Calculated properties

compound & space group & case & experimental value & method & remark & result \\
\hline
Li2ClBr & R-3m & - & - & r2SCAN+rVV10 & - & theoretical min. direct gap 5.919 eV \\
GaAlS$_2$Se & Cm & +1% (100) biaxial strain & - & HSE06 & - & theoretical min. direct gap 3.046 eV; energy difference ΔE with respect to the unstrained lattice 1.240 meV per atom; mean in-plane normal stress in the tension-positive convention 0.832 GPa \\
barium zirconium trisulfide & R$\bar{3}$c & - & BaZrS3 (Pnma): band gap = 1.78 eV (powder, diffuse reflectance) & r2SCANh & - & theoretical band gap 1.79 eV \\
titanium orthosilicate & C222$_1$ & - & - & LAK & - & theoretical band gap 4.62 eV \\
Zn$_3$Hg$_3$Se$_5$Te & P3m1 & - & - & r²SCAN & - & ρ 6.782 g cm⁻³; average distance from each atom to its closest neighbor 2.547 Å; length of lattice vector a 4.214 Å; lattice constant c 21.02 Å; average nearest-neighbor distance at the 4-coordinate Zn site 2.530 Å \\
RbAlPH & P6$_3$mc & - & - & PET-OMAD-S (machine-learned potential) & - & G$_H$ 24.18 GPa; polycrystalline Young's modulus (Hill) 60.22 GPa; c$_{11}$ 83.99 GPa; c$_{12}$ 35.60 GPa; c$_{13}$ 19.53 GPa; c$_{33}$ 52.72 GPa \\
Hf$_2$TaWC$_4$ & I4/mmm & - & - & PET-OMat-S (machine-learned potential) & - & atomic volume 11.6 Å3/atom \\
VZr$_2$TiN$_4$ & Cmmm & constrained to the HfZr$_2$TiN$_4$ lattice & - & mTASK & doubtful & DOS near E$_F$ (about ±0.2 eV) 0.224 states/eV per atom; spin polarisation of the electronic states near the Fermi level -71.55 %; maximum local spin moment 2.473 Bohr magnetons \\